At the revPBE0 level, C2H9N4O4P (space group Cc) (at 2 GPa) shows a calculated E_gap of 7.29 eV. According to HSE06, MoSi2-type Ti2Pd (space group #139) (+1.5% uniaxial strain along [001]) has a calculated E_gap of 0.00 eV. At the HLE16 level, triclinic KAuS2O8 (space group #2) (remark: doubtful) shows an orientationally averaged effective hole mass (harmonic average) of 3.882 m_0. According to PBEsol, rhombohedral SrSnZr2O6 (space group #146) (remark: doubtful: two programs disagree under PBEsol) has a formation energy from the elements of -2.93 eV atom⁻¹. According to PBEsol, tetragonal NbPt3 (space group #139) has an average DOS within approximately ±0.2 eV of the Fermi level of 0.515 states/eV per atom and a ⟨vF⟩ of 4.681 10⁵ m/s. At the rev-vdW-DF2 level, VMo2PtSe8 (space group P2/m) shows an average DOS within approximately ±0.4 eV of the Fermi level of 0.592 states/eV per atom, a degree of spin polarisation around EF of 25.67 % and a maximum local spin moment of 1.299 Bohr magnetons. At the PBEsol level, tetragonal TaFe6Ga (space group #123) shows an average DOS within approximately ±0.2 eV of the Fermi level of 0.754 states/eV per atom, a degree of spin polarisation around EF of -46.18 %, a maximum local spin moment of 2.087 Bohr magnetons, a magnetocrystalline anisotropy energy (positive for an easy axis) of 0.038 meV atom⁻¹, a MAE density (easy axis if positive) of 0.502 MJ/m³ and an orbital moment m_orb of the most strongly magnetic element of 0.071 Bohr magnetons. At the vdW-DF2 level, cubic NbCu7 (space group #225) (remark: doubtful: the run may have ended in a false, metastable or unconverged electronic or spin state) shows an average DOS within approximately ±0.2 eV of the Fermi level of 1.009 states/eV per atom and a maximum local spin moment of 0.000 Bohr magnetons. At the r²SCAN+D3(BJ) level, monoclinic InSeS (space group #14) shows an electron effective mass of 0.46 m_0. At the MACE-MPA-0+D3(BJ) (machine-learned potential) level, trigonal Sn2PtS3Se3 (space group #156) shows an elastic stiffness constant C44 of 10.53 GPa and an isotropic Poisson ratio (VRH) of 0.281. At the r²SCAN level, orthorhombic CrFe3 (space group #59) (remark: without LO-TO splitting) shows a highest-frequency Γ mode without LO–TO splitting of 306 cm-1. At the r²SCAN level, hexagonal Y3Co2Zn4 (space group #174) shows a mean atomic volume of 18.2 Å³/atom. At the PBE0 level, cubic YCoZn4 (space group #216) (at 10 GPa) shows a calculated minimum direct energy gap of 1.351 eV. At the PBEsol level, Hg2Zn2Se3Te (space group C2) shows a mean Hg-site bond distance (CN = 4) of 2.699 Å. According to optB88-vdW, RbAgF6 (space group R-3m) has a formation energy from the elements of -1.49 eV atom⁻¹. According to LDA, Cr2PdSe6 (space group P-31m) (at 2 GPa) has a magnetic moment of 0.50 μ_B/atom. At the r²SCAN+D3(BJ) level, monoclinic C10H8Br2Fe (space group #4) (at 1 GPa) shows a calculated minimum direct energy gap of 3.175 eV. At the PET-OMAD-S (machine-learned potential) level, trigonal In8N3As4P (space group #156) shows a formation energy from the elements of 0.07 eV atom⁻¹. According to PBEsol, tetragonal Nd2FeCoO6 (space group #123) has a mean atomic volume of 10.6 Å³/atom. According to MACE-MPA-0 (machine-learned potential), tetragonal TiFe2Ga (space group #123) has an elastic stiffness constant C44 of 111.6 GPa, an isotropic Poisson ratio (VRH) of 0.277, an aggregate compressional wave velocity VP of 6.003 km/s, a speed of sound (shear waves, polycrystal) of 3.333 km/s and a Debye temperature ΘD from the average sound velocity of 476.0 K. According to HSE06, trigonal KWOsO6 (space group #149) has a photon energy at which the absorption coefficient reaches 10 μm⁻¹ of 3.693 eV, a spectral reflectance at 589 nm of 14.13 %, a n at 589 nm of 2.205, an Im(ñ) at 589 nm of 0.000, a n at 193 nm of 2.064 and an Im(ñ) at 193 nm of 1.112. According to PET-OMat-S (machine-learned potential), Ta7Cr (space group C2/m) has a lowest zone-center optical phonon frequency (negative if imaginary) of 87.38 cm-1. At the PBEsol level, monoclinic Ba3Ag2P4 (space group #12) shows a crystal density of 5.718 g/cm³, a ⟨dNN⟩ of 2.648 Å, a lattice parameter a of 11.62 Å, a b-axis length of 4.450 Å, a cell length c of 8.469 Å and a cell angle beta (conventional cell) of 94.54 °. According to HSE06, rhombohedral RbAgC2N2 (space group #166) has a calculated minimum direct energy gap of 5.058 eV and a median optical excitation energy of 10.29 eV. According to vdW-DF3-opt2, tetragonal TiZrBi (space group #129) has a mean atomic volume of 22.2 Å³/atom. According to HSE06, orthorhombic Rb2Ag2ZrSe4 (space group #21) (at 4 GPa) has a lattice parameter a of 6.061 Å, a b-axis length of 13.31 Å, a cell length c of 6.051 Å, a crystal density of 5.401 g/cm³, a ⟨dNN⟩ of 2.759 Å and a minimum first-shell coordination distance d_min of Se of 2.528 Å. At the PBEsol level, PtPdZnGa (space group P4mm) shows an average DOS within approximately ±0.2 eV of the Fermi level of 0.270 states/eV per atom, a ⟨vF⟩ of 8.487 10⁵ m/s, a Voigt–Reuss–Hill shear modulus of 53.69 GPa, an E_VRH of 146.7 GPa, an elastic stiffness constant C11 of 280.8 GPa and an elastic stiffness constant C12 of 112.5 GPa. According to PBEsol, tetragonal HfTiCoIn (space group #99) has an average DOS within approximately ±0.2 eV of the Fermi level of 1.247 states/eV per atom, a ⟨vF⟩ of 1.915 10⁵ m/s, a degree of spin polarisation around EF of -7.91 %, a maximum local spin moment of 0.380 Bohr magnetons, a magnetocrystalline anisotropy energy (positive for an easy axis) of 0.006 meV atom⁻¹ and a MAE density (easy axis if positive) of 0.057 MJ/m³. According to Stillinger-Weber (force field), monoclinic Cd3Zn3S2Se4 (space group #6) has a lowest zone-center optical phonon frequency (negative if imaginary) of 62.84 cm-1. According to HSE06+D3(BJ), triclinic C7H7Cl2CuN7 (space group #2) has a magnetic moment of 0.04 μ_B/atom. At the r²SCAN level, delafossite YCuO2 (space group R-3m) shows a bulk elastic modulus of 128 GPa. At the revTPSS level, tetragonal La2Sb (space group #139) shows a mean atomic volume of 32.0 Å³/atom. Experiment gives it a volume of 32.32 Å³/atom (diffraction).